When Cu9PrMg2 (P63/mmc, #194) is calculated with r2SCAN+D3(BJ), the magnetic moment is 0.0 μB per atom. When SnInAg2 (Cmmm, #65) (-2% biaxial strain in the (010) plane) is calculated with DFT (r2SCAN), the V/N is 21 Å³/atom. When W3TaGeSi7 (Cm, #8) is calculated with DFT (r2SCAN) (remark: doubtful: the average over energy may be far from the value at the Fermi level itself, and can even change the other way), the near-Fermi-level density of states (DOS, window half-width ≈ 0.4 eV) is 0.196 states/eV per atom. When a 2D sheet of Al2SeS (-0.75% biaxial strain in its plane) is calculated with PBE+D3, the IP is 6.1 eV. When GaAl2BAs4 (Pm) is calculated with DFT (r2SCAN), the calculated Eg is 0.7 eV. When PbHgTe2 (R-3m) (at 2 GPa) is calculated with revTPSS, the calculated Eg is 0.0 eV. When anti-NiAs-type niobium nitride is calculated with PET-OMAD-S (machine-learned potential) (remark: without LO-TO splitting), the ω_max(Γ) is 656 1/cm. When WMoS2Se2 (P-6m2) (+1.5% biaxial strain in the (0001) plane) is calculated with PBE+D3(BJ), the ε⊥ (normal to the (0001) plane) is -0.524 %. Experiment gives Sb2Pb2O7 (Fd-3m) a volume of 12.78 Å³/atom (diffraction). We ran DFT (r2SCAN) on cubic Sb2Pb2O7 and found that its V/N is 14 Å³/atom. When zinc silicon nitride (ZnSiN2) (R3m, #160) (-0.75% uniaxial strain along [11-20]) is calculated with HSE06@PBE, the calculated Eg is 2.2 eV. We ran CHGNet 0.3.0 (machine-learned potential) on K2VSbO6 (Fm-3m) (at 9 GPa) and found that its V/N is 12 Å³/atom. When zirconium disulfide (ZrS2) (P21/c, #14) is calculated with DFT (PBEsol), the first-shell ⟨d⟩ at the S site is 2.596 Å. We ran PET-OMAD-S+D3(BJ) (machine-learned potential) on AlCuSi2N4 (I-4, #82) and found that its formation energy per atom is -1.1 eV atom⁻¹. Experimentally, Ga2O3 (C2/m) has a = 4.982, c = 13.433 Å (298 K, on the paper's own axes). Experimentally, unstrained Ga2O3 (beta, C2/m) has a density of 5.88 g/cm³. We ran DFT (PBE) on β-gallium oxide (-1% uniaxial strain along [010]) and found that its lattice constant a is 12.54 Å, its lattice constant b is 3.057 Å, its unit-cell edge length c is 5.881 Å, its crystal density is 5.683 g/cm³, its mean distance to the closest neighbouring atom is 1.887 Å and its shortest O–neighbor distance in the first coordination shell is 1.857 Å. When InAl3P2As2 (Pmm2) (+1.6% uniaxial strain along [100]) is calculated with HSE06@PBE, the calculated Eg^dir is 2.081 eV. When PtIr (Pm-3m, #221) is calculated with PET-OMat-S (machine-learned potential), the formation energy per atom is 0.4 eV atom⁻¹.